Simulation summary

When white tin (tin) (+1.6% (001) biaxial strain) is calculated with DFT (PBEsol), the resistivity times mean free path, ρλ (in the basal plane) is 7.794 10⁻¹⁶ Ω m², the resistivity times mean free path, ρλ (along c) is 9.124 10⁻¹⁶ Ω m² and the mean in-plane stress, positive in tension is 1.154 GPa.
We ran DFT-LDA on alpha-cesium chloride (Pm3̄m) and found that its Poisson's ratio (Hill average) is 0.260, its longitudinal speed of sound in a polycrystal is 3.133 km/s, its transverse speed of sound in a polycrystal is 1.784 km/s and its elastic Debye temperature is 187.7 K. When CsCl (Pm-3m) is measured, the Poisson's ratio is 0.27 (cubic, polycrystal, 293 K), the longitudinal speed of sound is 2.809 km/s (CsCl type, 298 K, Hill average from single-crystal constants, ultrasonic pulse), the transverse speed of sound is 1.594 km/s (CsCl type, 286 K, Hill average from single-crystal constants, ultrasonic pulse) and the Debye temperature is 159 K (CsCl structure, 298 K, from elastic constants).
We ran DFT (PBE) on cristobalite-type boron arsenate and found that its mean electron effective mass is 0.72 m_e.
We ran DFT (PBEsol) on HfSiC2 (P-4m2) and found that its elastic constant C44 is 18.54 GPa, its Poisson's ratio (Hill average) is 0.400, its longitudinal speed of sound in a polycrystal is 5.534 km/s, its transverse speed of sound in a polycrystal is 2.259 km/s and its elastic Debye temperature is 324.4 K.
When sphalerite (zinc sulphide) (at a pressure of 1.5 GPa) is calculated with DFT (PBEsol), the mean lattice thermal conductivity at 300 K is 43.38 W/(m K) and the mean lattice thermal conductivity at 300 K with a single isotope of each element is 51.48 W/(m K). In experiments on ZnS (cubic, F-43m) at ambient pressure, the thermal conductivity is 26.6 W/(m K) (single crystal, 298 K).
When hexagonal intermetallic TiTaAg₂ (P6̄m2) is calculated with r2SCAN meta-GGA (remark: doubtful), the mean Fermi velocity is 2.991 10⁵ m/s.
We ran PET-OMAD-S (machine-learned potential) on Be2TeS (P-4m2) and found that its mean lattice thermal conductivity at 300 K is 54.25 W/(m K), its lattice thermal conductivity across the c axis at 300 K is 62.19 W/(m K), its lattice thermal conductivity along the c axis at 300 K is 38.39 W/(m K) and its mean lattice thermal conductivity at 300 K with a single isotope of each element is 66.87 W/(m K).
We ran PET-OMAD-S (machine-learned potential) on rhombohedral MgGeSe₃ (R3̄) (remark: without LO-TO splitting) and found that its highest zone-center phonon frequency is 264 cm-1.
When HfTaCN (P4/mmm) is calculated with DFT (PBEsol), the resistivity times mean free path, ρλ (in the basal plane) is 7.739 10⁻¹⁶ Ω m² and the resistivity times mean free path, ρλ (along c) is 6.889 10⁻¹⁶ Ω m².
We ran MS2 on ScInAl2N4 (P4mm) and found that its volume is 10.3 Å³/atom.
When rhombohedral RbLaS₂ (rubidium lanthanum sulfide) (R3̄m) (in the KLaS₂ lattice) is calculated with TASK, the mean electron effective mass is 0.71 m_e.
When zinc blende ZnTe is calculated with mBJ, the mean electron effective mass is 0.17 m_e. Experimentally, ZnTe (F-43m) has an electron mass of 0.12 m_e (cubic (Td), single crystal).
When hexagonal gallium nitride (at a pressure of 12 GPa) is calculated with DFT (PBEsol), the lattice constant a is 3.124 Å, the lattice constant c is 5.092 Å, the density is 6.461 g/cm³, the mean distance to the nearest neighbour is 1.910 Å, the shortest distance from N to its first shell of neighbours is 1.910 Å and the longest distance from N to its first shell of neighbours is 1.916 Å. As measured, GaN (P63mc) at ambient pressure has a = 3.18, c = 5.166 Å (300 K). As measured, GaN (wurtzite, P63mc) at ambient pressure has a density of 6.15 g/cm³.
When cubic double perovskite barium magnesium tungstate (at a pressure of 10 GPa) is calculated with HSE06@PBE, the theoretical band gap is 4.77 eV.
We ran DFT (PBEsol) on rutile ruthenium(IV) oxide (+1% (001) biaxial strain) and found that its volume is 10.4 Å³/atom. Experiment gives unstrained RuO2 (P42/mnm) a volume of 10.46 Å³/atom (diffraction).
When B3 zinc oxide (-1% (111) biaxial strain) is calculated with DFT (PBEsol), the bulk modulus is 154 GPa. In experiments on unstrained ZnO (P63mc), the bulk modulus is 144 GPa.